DFT results

PBE predicts that B1 strontium monoselenide has a formation energy of -2.07 eV/atom. In the lab, it shows a formation enthalpy of -385.8 kJ/mol, or -1.999 eV/atom (298 K).
G₀W₀@r2SCAN, plus r2SCAN's shift by spin-orbit coupling gives zinc telluride (after r2SCAN+rVV10 structural relaxation) a calculated least direct gap of 2.37 eV. As measured, it has a band gap of 2.25 eV (zinc blende).
r2SCAN0 gives cubic elemental chromium (Im-3m, #229) (remark: in its own antiferromagnetic order) a magnetic moment of 0.00 μB/atom.
LAK gives orthorhombic dirhodium trisulfide (Pbcn, #60) a formation energy of -0.63 eV/atom. Experiment gives it a formation enthalpy of -262.8 kJ/mol (298 K).
PBEsol predicts that rhombohedral copper(I) chromite (R-3m, #166) has a formation energy of -1.44 eV/atom. In the lab, it shows a formation enthalpy of -670.8 kJ/mol (delafossite 3R, powder, 298 K, third-law analysis of literature emf data with measured heat capacity).
HSE06, corrected for spin-orbit coupling gives chalcopyrite silver gallium ditelluride a calculated least direct gap of 0.96 eV. In experiments on it, the band gap is 1.32 eV (chalcopyrite, 298 K, direct).
PBEsol predicts that ε-tellurium(IV) iodide has a formation energy of -0.09 eV/atom. Experiment gives TeI4 (phase not stated) a formation enthalpy of -0.0871 eV/atom (298 K, e.m.f. of galvanic cells).
LDA gives KF (Fm-3m) a lattice constant a of 5.163 Å. In experiments on it, a = 5.34 Å (298 K, x-ray diffraction).
HSE06+D3 predicts that wurtzite beryllium monoxide has a calculated least direct gap of 9.89 eV. As measured, it has a band gap of 10.6 eV.
HSE06 predicts that Tl-2212 (TBCCO-2212) has a volume of 14.9 Å³/atom. Experimentally, it has a volume of 14.52 Å³/atom (diffraction).
SCAN predicts that monoclinic osmium digermanide (C2/m, #12) has a formation energy of -0.11 eV/atom.
optB88-vdW predicts that Mg2Pb (Fm-3m) has an elastic constant C33 of 63.2 GPa, an elastic constant C44 of 28.3 GPa and an elastic constant C66 of 28.3 GPa. As measured, it has a C44 of 30.9 GPa.
r2SCAN0 predicts that B2 ScPt (Pm-3m, #221) has a volume of 17.6 Å³/atom. When it is measured, the volume is 17.48 Å³/atom (diffraction).
r2SCAN, corrected for spin-orbit coupling predicts that chalcopyrite zinc tin diphosphide (I-42d, #122) has a formation energy of -0.27 eV/atom. In the lab, it shows a formation enthalpy of -86.6 kJ/mol.
DD-r2SCANH with spin-orbit coupling gives triclinic Cs$_2$In$_2$(Te$_4$O$_{10}$)(TeO$_3$)$_2$ (P-1, #2) (r2SCAN-optimized structure) a calculated band gap of 5.59 eV.
SCAN predicts that hexagonal bismuth tellurium chloride (P6$_3$mc, #186) has a formation energy of -0.59 eV/atom. Measurements on it find a formation enthalpy of -165 kJ/mol (give or take 0.023, at 298 K, from vapour pressures).
r2SCANh predicts that T′-neodymium copper oxide (I4/mmm, #139) (remark: in its own antiferromagnetic order; 4f moments left out) has a magnetic moment of 0.00 μB/atom.
LDA predicts that zinc gallium oxide spinel (remark: without LO-TO splitting) has a highest zone-center phonon of 706 cm-1. Measurements on ZnGa2O4 (Fd-3m) find a highest zone-centre phonon of 706 cm⁻¹ (powder, Raman).
r2SCAN gives cubic niobium iron antimonide (F-43m, #216) a lattice constant a of 5.925 Å. As measured, NbFeSb (F-43m) has a = 5.956 Å (300 K, powder XRD).
revPBE+D3 gives triclinic Ce$_6$Si$_4$S$_{17}$ (P-1, #2) a magnetic moment of 0.19 μB/atom.
r2SCAN-L predicts that B2 cobalt monoaluminide (Pm-3m, #221) has a volume of 11.3 Å³/atom.
HSEsol predicts that rhombohedral cesium triiodogermanate has a calculated band gap of 1.03 eV. In experiments on it, the band gap is 1.6 eV.
HISS predicts that sillenite Bi$_{12}$TiO$_{20}$ (r2SCAN-optimized structure) has a calculated band gap of 4.04 eV. Experiment gives Bi12TiO20 (I23) an optical gap of 2.9 eV (sillenite, approximate absorption edge).
r2SCANh gives benitoite (BaTiSi$_3$O$_9$) a volume of 13.3 Å³/atom. Experimentally, it has a volume of 13.31 Å³/atom (diffraction).
HSE06 gives niobium tin carbide MAX phase (P6$_3$/mmc, #194) a formation energy of -0.54 eV/atom.
HSE06 predicts that cadmium germanium diphosphide chalcopyrite has a static dielectric constant of 12.2. When it is measured, the static permittivity is 12.02 (chalcopyrite).
revPBE predicts that common salt has a TO phonon at Γ of 131 cm⁻¹. Experimentally, it has a zone-centre TO phonon of 164 cm⁻¹ (approximate, single infrared absorption band).
revPBE+D3 predicts that Ta4AlC3 (P63/mmc) has an elastic constant C33 of 405 GPa, an elastic constant C44 of 200 GPa and an elastic constant C66 of 154 GPa.
CAM-B3LYP gives monoclinic CuHg(SeO$_3$)$_2$ (P2$_1$/c, #14) (r2SCAN-optimized structure) a calculated least direct gap of 7.03 eV.
r2SCAN+D3 predicts that hexagonal Sc$_2$Al (P6$_3$/mmc, #194) has a volume of 20.9 Å³/atom.
DD-r2SCANH with spin-orbit coupling predicts that orthorhombic RbCuZrS$_3$ (Cmcm, #63) (r2SCAN-optimized structure) has a calculated least direct gap of 1.71 eV. In experiments on it, the band gap is 1.44 eV (diffuse reflectance).
optB88-vdW gives clinopyroxene LiCrGe$_2$O$_6$ (P2$_1$/c, #14) a bulk modulus of 106 GPa.